Simulation summary

* tetragonal VIr2Rh (space group P4/mmm, tetragonal), +2% biaxial strain in the (110) plane: r2SCAN+SOC electronic DOS in a window of about ±0.2 eV centered on the Fermi energy 0.525 states/eV per atom, average vF 4.806 10⁵ m/s, E_strain 22.87 meV/atom, mean in-plane normal stress in the tension-positive convention 12.86 GPa
* orthorhombic WNi2 (space group Cmcm, orthorhombic): r2SCAN-L electronic DOS in a window of about ±0.2 eV centered on the Fermi energy 0.446 states/eV per atom
* orthorhombic Sn3SiGe4 (space group Pmm2, orthorhombic), at 3 GPa: vdW-DF-cx electronic DOS in a window of about ±0.2 eV centered on the Fermi energy 0.048 states/eV per atom
* monoclinic VTiWSi6 (space group P2, monoclinic): r²SCAN electronic DOS in a window of about ±0.2 eV centered on the Fermi energy 0.374 states/eV per atom
* tetragonal V3S2 (space group I4/mmm, tetragonal): r2SCAN+rVV10 electronic DOS in a window of about ±0.2 eV centered on the Fermi energy 0.633 states/eV per atom
* Hf3RuCd2 (space group P4/mmm): r²SCAN electronic DOS in a window of about ±0.2 eV centered on the Fermi energy 0.633 states/eV per atom
* Zr2GaS4 (space group P2/m): r²SCAN electronic DOS in a window of about ±0.2 eV centered on the Fermi energy 0.343 states/eV per atom
* orthorhombic Ta2NbSi (space group Ama2, orthorhombic): DFT-LDA electronic DOS in a window of about ±0.2 eV centered on the Fermi energy 1.118 states/eV per atom
* trigonal In3As2S (space group P-3m1, trigonal): r²SCAN electronic DOS in a window of about ±0.2 eV centered on the Fermi energy 0.183 states/eV per atom, polycrystalline shear modulus in the Voigt-Reuss-Hill approximation 37.81 GPa, Young's modulus (Voigt–Reuss–Hill average) 96.50 GPa, elastic tensor component C11 124.2 GPa, elastic tensor component C12 47.48 GPa, elastic tensor component C13 45.61 GPa
* orthorhombic PdNi3Si4 (space group Amm2, orthorhombic), -2% biaxial strain in the (100) plane: GGA-PBEsol electronic DOS in a window of about ±0.2 eV centered on the Fermi energy 0.269 states/eV per atom, E_strain 7.204 meV/atom, mean in-plane normal stress in the tension-positive convention -4.710 GPa
* LiIrGa2 (space group Fm-3m): MS2 electronic DOS in a window of about ±0.2 eV centered on the Fermi energy 0.371 states/eV per atom, average vF 8.381 10⁵ m/s
* cubic Cu3AsSe4 (space group P-43m, cubic), at 0.5 GPa: LAK electronic DOS in a window of about ±0.2 eV centered on the Fermi energy 0.369 states/eV per atom
* MgCu2In (space group P4/mmm): GGA-PBEsol electronic DOS in a window of about ±0.2 eV centered on the Fermi energy 0.277 states/eV per atom, average vF 10.24 10⁵ m/s, polycrystalline shear modulus in the Voigt-Reuss-Hill approximation 33.55 GPa, Young's modulus (Voigt–Reuss–Hill average) 89.60 GPa, elastic tensor component C11 163.1 GPa, elastic tensor component C12 26.89 GPa
* hexagonal Ti6CSb2 (space group P-62m, hexagonal): r²SCAN electronic DOS in a window of about ±0.2 eV centered on the Fermi energy 0.857 states/eV per atom
* orthorhombic W2VSi2Ge (space group Cmmm, orthorhombic): HSE03 electronic DOS in a window of about ±0.2 eV centered on the Fermi energy 0.552 states/eV per atom
* ZrPd3 (space group I4/mmm): HSE electronic DOS in a window of about ±0.2 eV centered on the Fermi energy 0.276 states/eV per atom, average vF 6.751 10⁵ m/s, polycrystalline shear modulus in the Voigt-Reuss-Hill approximation 74.09 GPa, Young's modulus (Voigt–Reuss–Hill average) 195.4 GPa, elastic tensor component C11 238.1 GPa, elastic tensor component C12 154.6 GPa
* hexagonal Ti2Se (space group P63/mmc, hexagonal), -3.6% biaxial strain in the (0001) plane: DFT-LDA electronic DOS in a window of about ±0.2 eV centered on the Fermi energy 0.497 states/eV per atom, E_strain 29.92 meV/atom, mean in-plane normal stress in the tension-positive convention -8.699 GPa
* C15 LaIr2, on the lattice of NdIr2: r²SCAN electronic DOS in a window of about ±0.2 eV centered on the Fermi energy 0.474 states/eV per atom
* tetragonal Y3Cd2Ag (space group P4/mmm, tetragonal): HSE electronic DOS in a window of about ±0.2 eV centered on the Fermi energy 0.623 states/eV per atom
* hexagonal La2PdCuGe2 (space group P-6m2, hexagonal), at 6 GPa: r2SCAN+SOC electronic DOS in a window of about ±0.2 eV centered on the Fermi energy 0.579 states/eV per atom
* MnCu4In (space group F-43m): r2SCAN+rVV10 electronic DOS in a window of about ±0.2 eV centered on the Fermi energy 0.319 states/eV per atom, electron spin polarization in an energy window around EF 28.30 %, maximum atom-resolved spin moment 4.282 Bohr magnetons [measured: MnCu4In (P63mc): ordered moment 4.5 μB (for Mn, at 22 K, by neutron diffraction)]
* rhombohedral Zr2B (space group R-3m, rhombohedral): DFT-LDA electronic DOS in a window of about ±0.2 eV centered on the Fermi energy 0.602 states/eV per atom
* orthorhombic Nb3WSn2 (space group Amm2, orthorhombic): SCAN+rVV10 electronic DOS in a window of about ±0.2 eV centered on the Fermi energy 0.472 states/eV per atom
* rhombohedral LaHfAs2 (space group R-3m, rhombohedral): r2SCAN+rVV10 electronic DOS in a window of about ±0.2 eV centered on the Fermi energy 0.380 states/eV per atom, average vF 6.369 10⁵ m/s, polarization-averaged intraband plasma energy 4.502 eV, Drude ħω_p (ab-plane component) 4.554 eV, bare c-axis plasma frequency ωp,c 4.396 eV, orientation-averaged ρλ product 17.20 10⁻¹⁶ Ω m²